In the lab, BiBr3 (P21/c) shows a volume of 33.01 Å³/atom (diffraction).
Task: estimate the DFT-LDA result for BiBr₃ (P2₁/c, No. 14).
Answer: volume per atom 33 Å3/atom